Computed values

Crystal; Space group; lab value; Theory; Result
Cu2PdGeO5; P2/m; -; r²SCAN; formation energy per atom -1.0 eV/atom
PbTa4O11; P2/c; PbTa4O11 (R3): band gap 3.8 eV (powder); r²SCANh; calculated bandgap energy 4.3 eV
CoZnPF; Cmc21; -; r²SCAN+rVV10; "density ρ 5.98 g/cm3; energy above the convex hull of competing phases 128 meV/atom; atomization energy per atom 3.90 eV/atom; electronic DOS g(E_F) 0.24 per eV per atom"
HfNi4As4; C2/m; -; PET-MAD, harmonic, on a structure that the potential relaxed and DFT didn't; "minimum optical mode frequency at Γ from a machine-learning force field (MLFF, imaginary modes negative) 94 cm⁻¹; highest Γ-point phonon frequency without LO-TO splitting (machine-learning potential) 255 cm⁻¹; lowest phonon frequency at cell-doubling wavevectors from a machine-learning potential (negative if imaginary) 52 cm⁻¹; MLIP minimum phonon frequency ω_min (negative if imaginary, otherwise 0) 0 cm⁻¹; upper limit of the phonon spectrum predicted by an ML potential 277 cm⁻¹; average vibrational frequency calculated with a machine-learned force field 168 cm⁻¹"